First-principles data

## Al2In3AsSb4 (R3m)
SevenNet-0 (machine-learned potential) results
remark: without LO-TO splitting
ω_max(Γ): 299 cm^-1

## stannic sulfide (SnS2) (Pbcn)
r²SCAN results
remark: without LO-TO splitting
ω_max(Γ): 348 cm^-1
lab value: SnS2 (P-3m1): highest zone-centre phonon 339 cm⁻¹ (single crystal, room-temperature far-infrared reflectivity)

## Sc2InAlN4 (scandium indium aluminum nitride) (P4mm)
HSE results
remark: without LO-TO splitting
ω_max(Γ): 778 cm^-1

## Ti-Ag-Al compound TiAgAl (P63/mmc)
HSE results
remark: without LO-TO splitting
ω_max(Γ): 309 cm^-1

## PbHg3ZnS5 (lead mercury zinc sulfide) (R3m), in the unit cell of CdHg3ZnS5
GGA-PBEsol results
remark: without LO-TO splitting
ω_max(Γ): 349 cm^-1

## NbMo4Si (niobium molybdenum silicide) (Amm2)
HISS results
remark: without LO-TO splitting
ω_max(Γ): 337 cm^-1

## α-ditantalum carbide, -0.8% biaxial strain parallel to (11-20)
r²SCAN results
remark: without LO-TO splitting
ω_max(Γ): 673 cm^-1

## η-Ti3N2 (R-3m)
HSE results
remark: without LO-TO splitting
ω_max(Γ): 567 cm^-1

## Ta2WSiC4 (P3m1), +1.6% biaxial strain in the (0001) plane, other dimensions held
HSE results
remark: without LO-TO splitting
ω_max(Γ): 713 cm^-1

## dilithium oxide (Li2O) (P42/mnm), (110)-plane biaxial strain: -3.6%, cell clamped out of plane
r²SCAN results
remark: without LO-TO splitting
ω_max(Γ): 782 cm^-1
lab value: unstrained Li2O (antifluorite, Fm-3m): highest zone-centre phonon 520 cm⁻¹ (powder, Raman spectroscopy)

## NaMgAuF6 (P312)
HSE results
remark: doubtful: the cells may be in different spin or electronic states, so their differences needn't come from the stated change; without LO-TO splitting
ω_max(Γ): 858 cm^-1

## Mg2Pb2SeSTe2 (Pm)
HSE results
remark: without LO-TO splitting
ω_max(Γ): 254 cm^-1

## manganese aluminum (MnAl) (Pm-3m), (110)-plane biaxial strain: +1.6%, cell clamped out of plane
LDA results
remark: without LO-TO splitting
ω_max(Γ): 344 cm^-1

## MnHgSeTe (P3m1)
GGA-PBEsol results
remark: not the ground state; without LO-TO splitting
ω_max(Γ): 216 cm^-1

## Zn2Cd4SeTe5 (P3m1), +1.5% biaxial strain in the (0001) plane
CHGNet 0.3.0 (machine-learned potential) results
remark: without LO-TO splitting
ω_max(Γ): 147 cm^-1

## PtTiS2Se2 (P3m1), -3% strain along the [1-100] axis, no transverse cell relaxation
r2SCAN+D3(BJ) results
remark: without LO-TO splitting
ω_max(Γ): 361 cm^-1

## CaSrPI (R3m)
GGA-PBEsol results
remark: without LO-TO splitting
ω_max(Γ): 242 cm^-1

## defect chalcopyrite CdIn2Te4 (I-4), at 3 GPa
r²SCAN results
remark: without LO-TO splitting
ω_max(Γ): 190 cm^-1
lab value: CdIn2Te4 (I-42m) at ambient pressure: highest zone-centre phonon 169 cm⁻¹ (infrared reflectivity)

## Sc3Se2S2 (C2/m), +3% biaxial strain parallel to (001)
MACE-MPA-0 (machine-learned potential) results
remark: without LO-TO splitting
ω_max(Γ): 255 cm^-1

## ZrPd3Si2 (zirconium palladium silicide) (P6/mmm)
GGA-PBEsol results
remark: without LO-TO splitting
ω_max(Γ): 406 cm^-1

## In4AsP3 (Pm-3m), uniaxial strain ε = -2% along [110]
r²SCAN results
remark: without LO-TO splitting
ω_max(Γ): 254 cm^-1

## Mg2CuN2 (magnesium copper nitride) (C2/m)
GGA-PBEsol results
remark: without LO-TO splitting
ω_max(Γ): 684 cm^-1

## GaAgTe2O8 (C2/m), in the unit cell of AgInTe2O8
r²SCAN results
remark: without LO-TO splitting
ω_max(Γ): 833 cm^-1

## LuTaN2O (Fmm2)
MACE-MPA-0 (machine-learned potential) results
remark: without LO-TO splitting
ω_max(Γ): 917 cm^-1